First-principles data

At the PBEsol level, 3C-germanium carbide (+1% biaxial strain in the (001) plane) shows a calculated bandgap energy of 1.3 eV.
According to LDA, ordered Hf0.25Ti0.75Si [Pm] (Pm order with 40% unlike pairs) has a N(E) within ~0.4 eV of EF of 0.399 states/eV per atom.
At the r2SCAN+rVV10 level, SnGeTe2 [Cm] shows an average volume per atom of 30 A^3/atom.
According to PBE, TiTaO4 [Pmn21] has a N(E) within ~0.4 eV of EF of 0.469 states/eV per atom, a DOS spin polarization near EF of 37.44 % and a maximum atom-resolved spin moment of 0.419 μB.
At the MACE-MPA-0 (machine-learned potential) level, ordered Ba0.5Sr0.5InAs [Pm] shows an E_form of -0.7 eV/atom.
According to r2SCAN, ordered PbGe0.5Si2.5 [Cmm2] (on the lattice of Sn2GeSi5) has a mean nearest-neighbor separation of 2.433 Å and a Pb-site bond length averaged over the 4 nearest neighbours of 2.601 Å.
At the PBEsol level, ordered MnGa0.5Al0.5Sn [P4mm] (spins ferromagnetic) (remark: doubtful: it includes the strain energy of another functional's geometry) shows an E_form of -0.1 eV/atom.
According to rigid-ion Morse (force field), MgZn2O3 [P3m1] (-0.75% biaxial strain in the (0001) plane) has an average volume per atom of 12 A^3/atom.
At the PBEsol level, RuCoNiGe6 [P3m1] shows a N(E) within ~0.2 eV of EF of 0.449 states/eV per atom.
At the PBEsol level, GeSi2N4 [Pm] (at 10 GPa) shows a maximum first-shell bond length around nitrogen of 1.824 Å and a volume change of -4.124 %.
At the PBE level, PbMg5SeTe5 [P3m1] shows a calculated density of 4.131 g/cc, a mean nearest-neighbor separation of 2.786 Å, an a-axis lattice constant of 4.571 Å, a lattice parameter c of 23.23 Å and a Mg-site bond length averaged over the 4 nearest neighbours of 2.784 Å.
At the r2SCAN level, TiWSi4 [Amm2] (-2.4% uniaxial strain along [001]) shows an a-axis lattice constant of 3.882 Å, a b lattice parameter of 3.382 Å, a lattice parameter c of 12.58 Å, a calculated density of 6.916 g/cc, a mean nearest-neighbor separation of 2.551 Å and a shortest center-to-vertex distance in the Ti coordination polyhedron of 2.621 Å.
According to PET-OMAD-S (machine-learned potential), Ga4PN3 [P-43m] has a compression modulus of 141 GPa.
At the revPBE level, CoNiPBr [P3m1] shows an average volume per atom of 19 A^3/atom.
At the MACE-MPA-0 (machine-learned potential) level, TaNb2CN2 [Immm] (+1.5% biaxial strain in the (001) plane) shows an average volume per atom of 11 A^3/atom.
At the LDA level, a freestanding sheet of SnSe (tin(II) selenide) shows an ionization potential (IP) of 4.6 eV.
At the PET-OMAD-S+D3(BJ) (machine-learned potential) level, SbBiSe2Te [R3m] (remark: without LO-TO splitting) shows a highest-frequency Γ mode without LO–TO splitting of 196 cm^-1. Experimentally, it has a highest zone-centre phonon of 186.6 cm⁻¹ (5 K, polarised Raman scattering).
According to rev-vdW-DF2, a freestanding sheet of ReSTe has a N(E) within ~0.2 eV of EF of 0.842 states/eV per atom and an average two-dimensional elastic modulus E2D of 86.81 N/m.
According to PBE, GdOF [R-3m] has a net magnetic moment μ of 2.3 μB/atom.
At the PBE+U level, LiMnGaF6 [P321] shows an a-axis lattice constant of 8.787 Å and a lattice parameter c of 4.810 Å. When it is measured, a = 8.638, c = 4.738 Å (crystal structure determination).
At the SevenNet-0 (machine-learned potential) level, In3PAsSb [Cm] (+1.5% uniaxial strain along [100]) shows an average volume per atom of 31 A^3/atom.
According to r2SCAN, Ni3Sn3Si [Cm] has an a-axis lattice constant of 11.97 Å, a b lattice parameter of 3.884 Å, a lattice parameter c of 5.138 Å, a calculated density of 8.104 g/cc, a mean nearest-neighbor separation of 2.499 Å and an angle between the a and c axes of the conventional cell of 105.9 degrees.
According to PBE0, ordered In0.5Al0.5P [F-43m] has a calculated bandgap energy of 2.7 eV. Experimentally, In0.5Al0.5P (alloy, F-43m) has a smallest direct gap of 2.69 eV (film, 5 K).
At the PBEsol level, CrC (chromium monocarbide) [Fm-3m] (remark: without LO-TO splitting) shows a highest-frequency Γ mode without LO–TO splitting of 494 cm^-1.
According to PBE+D3(BJ), stishovite (silicon dioxide) (at 8 GPa) has a compression modulus of 325 GPa. As measured, SiO2 (stishovite, P42/mnm) at ambient pressure has a bulk modulus of 302 GPa.
According to PBEsol, Cd6SSe5 [R3] has a calculated bandgap energy of 0.6 eV.
At the r2SCAN+rVV10 level, Ba3Mn2O8 (barium hypomanganate) [R-3m] (+1.5% uniaxial strain along [0001]) shows a maximum atom-resolved spin moment of 1.676 μB.
According to PET-OMat-S (machine-learned potential), In4PAs2Sb [Cm] (remark: without LO-TO splitting) has a highest-frequency Γ mode without LO–TO splitting of 283 cm^-1.
According to RPBE+D3, BeAu4S6 [R-3m] (remark: doubtful: it includes the strain energy of another functional's geometry) has an E_form of 0.0 eV/atom.
At the PET-OMat-S (machine-learned potential) level, MoGeSi [P21/m] (+2% uniaxial strain along [100]) shows an average volume per atom of 15 A^3/atom.
According to PBE, ordered Co2Hf0.5Zr0.5Si2 [C2/m] (remark: doubtful: it includes the strain energy of another functional's geometry) has an E_form of -0.7 eV/atom.
At the WC level, ordered LiTa0.5Nb0.5O3 [R3] (at 4 GPa) shows a directional harmonic mean hole mass ⟨1/mh*⟩⁻¹ of 2.463 m0.